Calculated properties

Within r2SCAN+rVV10, orthorhombic CuLaRbSe₃ [Cmcm] is found to have a volume of 29.2 Å³/atom.
Within r²SCAN, tetragonal Ga₄ZnPt₃Ba₂ [P-4m2] is found to have a volume of 21.2 Å³/atom.
monoclinic NiY₄Se₂S [P2/m] was studied in r²SCAN, where its volume equals 23.0 Å³/atom.
hexagonal Rh₃La₇ [P6₃mc] was studied in r²SCAN, where its volume equals 29.4 Å³/atom.
monoclinic Cd₃Ag₂Cl₈ [C2/m] was studied in r2SCAN+rVV10, where its volume equals 24.2 Å³/atom.
In the lab, CaCuAsO5H (P212121) shows a volume of 10.99 Å³/atom (293 K, diffraction). conichalcite (CaCuAsO₅H) was studied in r2SCAN+U, where its volume equals 11.0 Å³/atom.
Sr2PdCuAs2 [P-6m2] was studied in r²SCAN, where its volume equals 23.1 Å³/atom.
orthorhombic Al₅RhFe₄ [Pmmm] was studied in r²SCAN, where its volume equals 12.6 Å³/atom.
tetragonal ZnPt₄Ti₅ [P4/mmm] was studied in r²SCAN, where its volume equals 15.4 Å³/atom.
Within r²SCAN, triclinic Cu₅Pd₄Nb [P-1] is found to have a volume of 13.5 Å³/atom.
monoclinic InCuBaF₇ [C2/c] was studied in r²SCAN, where its volume equals 14.2 Å³/atom.
Within r2SCAN+rVV10, Tl2Ce2US6 [C2/m] is found to have a volume of 29.9 Å³/atom.
Within r²SCAN, rhombohedral FrAmO₁₁N₃ [R-3c] is found to have a volume of 16.9 Å³/atom.
In the lab, Bi2O3 (P-421c) shows a volume of 16.88 Å³/atom (diffraction). Within r²SCAN, tetragonal Bi₂O₃ [P4₂/nmc] is found to have a volume of 17.1 Å³/atom.
Within r²SCAN, ZrCuAs2 [I4/mmm] is found to have a volume of 17.0 Å³/atom.
Within r²SCAN, monoclinic CrNiTlS₃ [P2₁/m] is found to have a volume of 20.6 Å³/atom.